Simulation summary

With PBE, we obtain for LaScO3 [P3m1] a wavenumber of the lowest-lying optical phonon at the Brillouin zone centre (negative if imaginary) of 124.5 cm-1, a ⟨ε∞⟩ of 4.952, a directionally averaged long-wavelength refractive index of 2.225 and an optical birefringence (extraordinary minus ordinary) of -0.053. As measured, LaScO3 (Pnma) has a refractive index of 2.11 (film, ellipsometry at 400 nm).
Calculations on TaAl [Cmmm] with PBEsol yield a heat of formation of -0.20 eV per atom. As measured, TaAl (phase not stated) has a formation enthalpy of -19.2 kcal/mol, or -0.416 eV/atom (298 K).